formula, space group, theory, V/N [Å³/atom], experiment
In5GaSe6, Cm, rVV10, 29.8, -
KNaBiNbO6, F-43m, revTPSS, 13.8, -
Al2In3GaN6, Cm, PET-MAD-S 1.6 (machine-learned potential), 12.9, -
Ni2CuAl, Pmm2, DFT (PBEsol), 11.4, -
Ac, Fm-3m, r2SCAN meta-GGA, 46.3, -
Hf2ZrN2, P2/m, DFT (PBE), 14.1, -
Li4C2PN3, Amm2, DFT (PBEsol), 14.4, -
rhombohedral perovskite CsGeCl3, -, PET-OMat-S (machine-learned potential), 34.1, -
TaNbP4, Cm, PET-OMat-S (machine-learned potential), 16.2, -
HfO2, P4_2/nmc, r²SCAN+D3(BJ)-ATM, 11.0, HfO2 (P21/c): volume = 11.53 Å³/atom (diffraction)
CaZrGa2Pb2, Amm2, DFT (PBE), 25.4, -
Ir2RhCo9, P-62m, revPBE, 12.3, -
MnFeNi4Pt2, P-4m2, DFT (PBE), 12.6, -
α-cristobalite SiO2, -, non-SCC DFTB (tight binding), 13.5, "volume = 14.11 Å³/atom (10 K, diffraction)"
HfGeSi2N4O2, P1, MACE-MPA-0 (machine-learned potential), 13.8, -
Cd8S4Te3Se, P3m1, DFT (PBE), 30.2, -
ZrHf3N4, C2/m, DFT (PBEsol), 11.4, -
ThWB4, Cmmm, r2SCAN meta-GGA, 11.4, -
VRuCoNiSi8, Cm, MACE-MPA-0 (machine-learned potential), 14.1, -
LuOs2, P6_3/mmc, DFT (PBEsol), 17.0, -
W3MoS4Te3Se, Pm, rev-vdW-DF2, 21.1, -
Zn3CdS4, P-43m, MACE-MPA-0 (machine-learned potential), 21.6, -
BiSbTe3, C2/m, PET-OMAD-S+D3(BJ) (machine-learned potential), 30.6, -
Nb2O5, Cm, DFT (PBEsol), 12.7, Nb2O5 (C2/c): volume = 11.91 Å³/atom (diffraction)
Li2TaNbO6, R3, vdW-DF2, 11.3, -
BaAgO2, Cmcm, DFT (PBE), 18.6, -
Sr3CdIrO6, R-3c, DFT-LDA, 13.5, -
Sr2ZrSnO6, I4/m, DFT (PBE), 13.9, -
α-cristobalite GeO2, P41212, PBE+D3, 14.9, GeO2 (P42/mnm): volume = 9.23 Å³/atom (diffraction)
FeCoTe2, Imm2, DFT (PBEsol), 17.1, -
GeSiO4, Cmmm, MACE-MPA-0 (machine-learned potential), 8.9, -
In2AlPAs2, Cm, PET-MAD-S 1.6+D3(BJ) (machine-learned potential), 25.2, -